First-principles data

Crystal; Space group; Case; Functional; Remark; Volume [Å³/atom]; measured
C12H6N2O2S2; P21/c; -; r²SCAN+D3(BJ); -; 11.2; volume = 11.47 Å³/atom (171 K, diffraction)
SiH4; C2/c; at 4 GPa; MACE-MPA-0+D3(BJ) (machine-learned potential); doubtful: it relaxed to a cell whose proportions differ from the given one's by over 8%; 9.3; -
Zr3NO; R-3; -; GGA-PBEsol; -; 14.1; -
yttrium cobalt silicide YCoSi2; Cmcm; -; GGA-PBEsol; -; 15.8; -
sodium iron trifluoride (NaFeF3); Cmcm; +2% uniaxial strain along [010]; SevenNet-0 (machine-learned potential); doubtful: it relaxed to a cell whose proportions differ from the given one's by over 8%; 12.6; unstrained NaFeF3 (Cmcm): volume = 11.95 Å³/atom (300 K, diffraction)
Mn-Fe-Co compound Mn2FeCo; Amm2; +1% biaxial strain in the (001) plane; GGA-PBEsol; -; 10.2; -
Ce-Pt-Al compound CePt2Al3; P6/mmm; -; LDA; -; 17.2; -
Sr-Ni-Au-Al compound Sr2NiAuAl4; Amm2; -2% biaxial strain in the (001) plane; MACE-MPA-0 (machine-learned potential); -; 21.5; -
lanthanum copper germanide La3Cu2Ge4; C2/m; -; MACE-MPA-0 (machine-learned potential); -; 22.8; -
In2SiSTe2; P3m1; -; PET-MAD-S 1.6 (machine-learned potential); -; 26.9; -
cobalt rhodium bismuth sulfide CoRh3Bi4S4; R3; -; HSE06; -; 18.8; -
Ce-Ni-Al-Ga compound CeNiAlGa3; Cmcm; -; r²SCAN; -; 17.2; -
Sn3Pb3Se5Te; C2/m; -; GGA-PBEsol; -; 28.3; -
Sn6CuTeSe; P-6; -; r²SCAN+SOC; -; 26.4; -
La-Hf-Sn compound La2HfSn2; Immm; -; r²SCAN+D3(BJ)-ATM; -; 29.9; -
hexagonal close-packed ruthenium; -; -; LDA; -; 13.0; volume = 13.55 Å³/atom (diffraction)